Computed values

dwornikite (NiSO₄·H₂O) by r2SCAN+rVV10 => Ni spin moment 1.69 Bohr magnetons
L21 Ni₂ZrAl by LAK => Ni spin moment 0.61 Bohr magnetons
Li3NiCoMnO6 (C2) by HSE06 => Ni spin moment 1.68 Bohr magnetons, Mn spin moment 2.64 Bohr magnetons
NiCO3 (R-3c) by vdW-DF-cx => Ni spin moment 1.52 Bohr magnetons [expt.: ordered moment 1.9 μB (for Ni, at 4.5 K, by neutron diffraction, on a powder)]
PrNi₅ (P6/mmm) by BLYP (remark: 4f moments left out) => Ni spin moment 0.37 Bohr magnetons
double perovskite Ba₂NiWO₆ by B3LYP => Ni spin moment 1.72 Bohr magnetons [expt.: ordered moment 2.3 μB (perovskite, for Ni, neutron diffraction)]
L12 Ni₃Al by r2SCAN+rVV10 => Ni spin moment 0.36 Bohr magnetons [expt.: ordered moment 0.075 μB (cubic Cu3Au type (L1_2), for Ni, magnetisation)]
L21 Ni₂TiGa by r2SCAN+rVV10 => Ni spin moment 0.00 Bohr magnetons, Ti spin moment 0.00 Bohr magnetons
perovskite MgNi₃C by r2SCANh => Ni spin moment 0.26 Bohr magnetons
alpha-NiS by r2SCAN0 => Ni spin moment 1.58 Bohr magnetons [expt.: ordered moment 1.5 μB (for Ni, just below the first-order magnetic transition)]
Yb₂Ni₁₂P₇ (P6̄) by HSE06 => Ni spin moment 0.28 Bohr magnetons
NiNb2O6 (Pbcn) by PBEsol => Ni spin moment 1.49 Bohr magnetons
transjordanite (Ni₂P) by revTPSS => Ni spin moment 0.00 Bohr magnetons
olivine LiNiPO₄ by HSEsol => Ni spin moment 1.72 Bohr magnetons [expt.: ordered moment 2.2 μB (for Ni, give or take 0.2, at 5 K, by neutron diffraction, on a single crystal)]
NiWO4 (P2/c) by r2SCANh => Ni spin moment 1.70 Bohr magnetons [expt.: ordered moment 2.25 μB (for Ni, by neutron diffraction, on a single crystal)]
NiTa2O6 (P42/mnm) by RPBE => Ni spin moment 1.58 Bohr magnetons [expt.: ordered moment 1.6 μB (for Ni, 1.5 K, neutron powder diffraction)]
Ni₃P (I4̄) by optB86b-vdW => Ni spin moment 0.00 Bohr magnetons
polydymite (Ni₃S₄) by revTPSS => Ni spin moment 0.00 Bohr magnetons
pyrite-type NiSe₂ by optB88-vdW => Ni spin moment 0.00 Bohr magnetons
Nd3Ni13B2 (P6/mmm) by PBE (remark: 4f moments left out) => Ni spin moment 0.30 Bohr magnetons
rutile NiF₂ by PBEsol => Ni spin moment 1.57 Bohr magnetons [expt.: ordered moment 1.99 μB (rutile, powder, for Ni, neutron diffraction)]
Ni3S2 (R32) by rVV10 => Ni spin moment 0.00 Bohr magnetons
monoclinic NaNiO₂ by vdW-DF3-opt2 => Ni spin moment 0.69 Bohr magnetons [expt.: ordered moment 1 μB (monoclinic Jahn-Teller distorted layered structure, powder, for Ni, neutron diffraction)]
orthorhombic La₄Ni₃O₁₀ (Cmce) by rev-vdW-DF2 => Ni spin moment 0.46 Bohr magnetons
Ni₃TeO₆ (R3) by vdW-DF2 => Ni spin moment 1.50 Bohr magnetons [expt.: ordered moment 1.93 μB (for Ni, 1.5 K, neutron powder diffraction)]
kotoite-type Ni₃(BO₃)₂ by PBE0 => Ni spin moment 1.73 Bohr magnetons
gamma-Ni₃₁Si₁₂ by r2SCAN+D4 => Ni spin moment 0.00 Bohr magnetons
NiPS₃ (C2/m) by LAK => Ni spin moment 1.52 Bohr magnetons [expt.: ordered moment 1.05 μB (monoclinic layered honeycomb, for Ni, quoted from earlier experiment)]
Heusler Ni₂HfAl (Fm3̄m) by RPBE => Ni spin moment 0.00 Bohr magnetons
CuAl2-type Zr₂Ni by revPBE+D3 => Ni spin moment 0.00 Bohr magnetons
NiSO₄ (Cmcm) by vdW-DF3-opt2 => Ni spin moment 1.56 Bohr magnetons [expt.: ordered moment 2.1 μB (CrVO4 type, for Ni, neutron diffraction)]
CdCl2-type NiCl₂ (R3̄m) by PBE0 => Ni spin moment 1.68 Bohr magnetons [expt.: ordered moment 2.11 μB (CdCl2 type, for Ni)]